How well do first-principles methods describe Eu5Pb3 (I4/mcm)?

Volume. Calculations give 33.7 Å³/atom with r2SCAN. In the lab it is 33.75 Å³/atom (diffraction).

Density. Calculations give 8.51 g/cm³ with r2SCAN. In the lab it is 8.35 g/cm³ (W5Si3 type).